Simulation summary

Cu3Sr2O4Cl2 (I4/mmm) by DFT (PBE) -> average volume per atom 18.0 Å3/atom [experimental value: volume 17.07 Å³/atom (diffraction)]
OsBiS (P21/c) by r2SCAN+rVV10 -> enthalpy of formation -0.13 eV/atom
RuCrSr2O6 (Fm-3m), transition: Curie by PBE force theorem -> Curie-Weiss temperature Θ_CW from force-theorem exchange parameters -677 K
GaZnIr (Fdd2) by DFT (PBEsol) -> enthalpy of formation -0.36 eV/atom
V2MnO5 (Cc) by r2SCAN+U -> average volume per atom 10.5 Å3/atom
CrLiS2 (Fd-3m) by r2SCAN meta-GGA -> magnetic moment per atom 0.75 Bohr magnetons per atom
MoRuP (Pnma) by r2SCAN meta-GGA -> average volume per atom 13.5 Å3/atom
MnNiTl2Cl6 (P4/mmm) by r2SCAN+U+rVV10 fit to orders, Monte Carlo -> T_N (fit to magnetic configurations) 249 K
cubic perovskite PbRbCl3 (Pm-3m) by HSE06 hybrid DFT -> calculated energy band gap 2.83 eV
LiFe4AlO8 (C2/m) by r2SCAN meta-GGA -> average volume per atom 9.9 Å3/atom
Lu2Ge2As2Se3 (P-3m1) by HSE06 with spin-orbit coupling -> offset of the lowest direct bandgap above the fundamental bandgap (HSE06 hybrid functional with spin–orbit interaction) 0.55 eV, HSE06 band gap reduction due to spin-orbit coupling 0.02 eV
LaB2N3 (Cm) by derived from the RPA on formation and cohesion (on PBEsol's orbitals) -> random-phase approximation (RPA) formation energy E_f normalized per N atom -2.55 eV
WScC2 (P63/mmc) by r2SCAN meta-GGA -> enthalpy of formation -0.46 eV/atom
Be2MnP2 (I-42d) by r2SCAN+rVV10 -> K_0 83 GPa
koechlinite (MoBi2O6) by r2SCANh -> calculated energy band gap 3.19 eV [experimental value: band gap 2.73 eV (orthorhombic gamma phase (Aurivillius), powder, UV-Vis diffuse reflectance)]
InLa2S4Cl (Pbam) by r2SCAN+rVV10 -> magnetic moment per atom 0.00 Bohr magnetons per atom
VP2O6 (I-42d) by r2SCAN+U -> average volume per atom 14.8 Å3/atom
ilmenite-type LiTaO3 (R-3) by DFT (PBE) -> average volume per atom 11.6 Å3/atom [experimental value: LiTaO3 (R3c): volume 10.56 Å³/atom (diffraction)]
Zn3LaN3 (P63/mmc) by HSE06 hybrid DFT -> calculated energy band gap 1.90 eV
ordered FeSe0.5S1.5 (Pmn21) by r2SCAN+rVV10 -> crystal density 5.64 g/cc, formation energy with respect to competing phases 21 meV per atom, cohesion energy 4.12 eV/atom
CdPtZr6 (Pm-3) by r2SCAN meta-GGA -> enthalpy of formation -0.33 eV/atom
NiCo (P-6m2) by r2SCAN meta-GGA -> magnetic moment per atom 1.28 Bohr magnetons per atom [experimental value: NiCo (alloy, Fm-3m): saturation moment per atom 1.235 μB (magnetic induction)]
Cs2CoMn2Se4 (C222) by DFT (PBE) -> average volume per atom 28.7 Å3/atom
Cr3La3O8 (Pmmm) by r2SCAN meta-GGA -> average volume per atom 12.3 Å3/atom
Mg2AlTaO6 (R3) by HSE06 hybrid DFT -> calculated smallest direct gap 6.41 eV, crystal density 5.84 g/cc, formation energy with respect to competing phases 48 meV per atom
TmPtP (P-6m2) by r2SCAN meta-GGA (remark: 4f moments left out) -> magnetic moment per atom 0.00 Bohr magnetons per atom
AlK2F5 (P4/mmm) by HSE06 hybrid DFT -> calculated smallest direct gap 8.54 eV, crystal density 2.50 g/cc [experimental value: AlK2F5 (AlK2F5-2, orthorhombic Pbcn): density 2.959 g/cm³ (single crystal, 293 K, X-ray density, single-crystal X-ray diffraction)]
FeThP2 (P4/nmm) by r2SCAN meta-GGA -> magnetic moment per atom 0.00 Bohr magnetons per atom
Ni2K3F8 (Cmmm) by r2SCAN+U -> enthalpy of formation -2.59 eV/atom
AlBaGe (P-6m2) by r2SCAN meta-GGA -> crystal density 4.61 g/cc, formation energy with respect to competing phases -22 meV per atom, cohesion energy 3.74 eV/atom, total density of states (TDOS) at E_F 0.46 per eV per atom
MnCuK2Cl6 (Pbam) by r2SCAN+rVV10 -> average volume per atom 23.0 Å3/atom
Be2ScGdSi2 (P-6m2) by r2SCAN meta-GGA -> K_0 99 GPa